DFT results

When Sn3N4 (I-43d) is calculated with PET-MAD-S 1.6 (machine-learned potential), the bulk modulus K is 98 GPa. In the lab, Sn3N4 (Fd-3m) shows a bulk modulus of 158 GPa (powder, high-pressure X-ray diffraction in argon). When trigonal BiAgNF (P3m1) is calculated with LDA (remark: doubtful: it includes the strain energy of another functional's geometry), the heat of formation is -0.23 eV per atom. We ran MACE-MPA-0 (machine-learned potential) on MnFeAl2Sn2 (P-4m2) (-1.2% biaxial strain in the (001) plane) and found that its average volume per atom is 17.2 Å³/atom. We ran LDA on monoclinic NiZr₇Si₈ (Pm) and found that its density of electronic states g(E) within roughly 0.4 eV on either side of the Fermi level is 0.465 states/eV per atom. When hexagonal PbMgCu₄ (P-6m2) (under 10 GPa pressure) is calculated with WC, the density of electronic states g(E) within roughly 0.2 eV on either side of the Fermi level is 0.174 states/eV per atom. We ran PBE+D3 on monoclinic ordered Ga₀.₇₅Al₀.₂₅N (Pm) and found that its theoretical energy gap is 2.24 eV. In experiments on Ga0.75Al0.25N (alloy, amorphous), the optical gap is 4.1 eV (film, from transmission cutoff near 300 nm, UV-visible transmission). We ran PBE on cubic AgMg₂Li (Fm-3m) (-0.75% strain applied along the [111] axis) and found that its density of electronic states g(E) within roughly 0.2 eV on either side of the Fermi level is 0.342 states/eV per atom, its Fermi-surface average of v_F is 10.37 10⁵ m/s, its strain energy E_s is 0.396 meV/atom and its uniaxial stress (tension positive) is -0.732 GPa. When orthorhombic Co₁₂W₂TaTi (Amm2) is calculated with PBEsol, the density of electronic states g(E) within roughly 0.4 eV on either side of the Fermi level is 0.971 states/eV per atom.